Simulation summary

PBEsol predicts that MnSr2O3 (C2/c, no. 15) (+2% (001) biaxial strain, out-of-plane dimension fixed) (remark: not the ground state) has a largest local magnetic moment (spin contribution) of 4.128 μB, a strain energy of 6.749 meV atom⁻¹ and an average in-plane stress (σxx + σyy)/2 (tensile > 0) of 3.639 GPa. PBEsol predicts that Rb3RuH6 (Fm-3m) (at 3 GPa) has a largest local magnetic moment (spin contribution) of 0.906 μB. LDA gives CuNpS2 (P21/c, no. 14) a largest local magnetic moment (spin contribution) of 3.415 μB. HSE06 gives TiHf2O5 (Cmc21, no. 36) (external pressure of 4 GPa) a largest local magnetic moment (spin contribution) of 1.371 μB. SCAN+rVV10 predicts that V2MgO4 (R3m, no. 160) (remark: not the ground state) has a largest local magnetic moment (spin contribution) of 1.897 μB. Experiment gives V2MgO4 (tetragonally distorted spinel, I-4m2) an ordered moment of 0.47 μB (for V, neutron diffraction). r²SCAN predicts that Au2V (Cmcm, no. 63) (-1.5% (001) biaxial strain, out-of-plane dimension fixed) has a largest local magnetic moment (spin contribution) of 2.097 μB. HISS predicts that NaAc2FeS6 (Fm-3m) has a largest local magnetic moment (spin contribution) of 3.275 μB. mBEEF gives barium iron tantalate (P4/mmm, no. 123) (cell parameters taken from Sr2FeTaO6) (remark: doubtful: the k-mesh, or the interpolation on it, may be too coarse) a largest local magnetic moment (spin contribution) of 3.988 μB. r²SCAN gives RbVBr3 (P63/mmc) (+1.5% uniaxial strain along [1-100], other dimensions held) a largest local magnetic moment (spin contribution) of 2.660 μB, a strain energy of 0.565 meV atom⁻¹ and a uniaxial stress (+ tensile, − compressive) of 0.427 GPa. In experiments on unstrained RbVBr3 (P63/mmc), the ordered moment is 1.53 μB (for V, neutron diffraction). HSE06 predicts that LTO NiLa2O4 (external pressure of 10 GPa) (remark: doubtful: the run may have ended in a false, metastable or unconverged electronic or spin state) has a largest local magnetic moment (spin contribution) of 0.002 μB. In experiments on NiLa2O4 (Cmce) at ambient pressure, the ordered moment is 1.7 μB (for Ni, roughly, by neutron diffraction). r²SCAN gives AlCo4Ti5 (P4/mmm, no. 123) ((110) in-plane biaxial strain of -2%) a largest local magnetic moment (spin contribution) of 1.261 μB. PBEsol gives AlPrBaO4 (Fmm2, no. 42) a largest local magnetic moment (spin contribution) of 1.881 μB. AM05+U gives SrNiO3 (Pm-3m) (remark: doubtful) a largest local magnetic moment (spin contribution) of 1.099 μB. HSE06 gives NaCuMnTeSe (P3m1) a largest local magnetic moment (spin contribution) of 4.427 μB. HSE06 predicts that ZnFeCr3AlSe8 (R3m) (remark: not the ground state) has a largest local magnetic moment (spin contribution) of 3.503 μB. HSE06 predicts that VMo2Se6 (C2/m, no. 12) has a largest local magnetic moment (spin contribution) of 1.151 μB.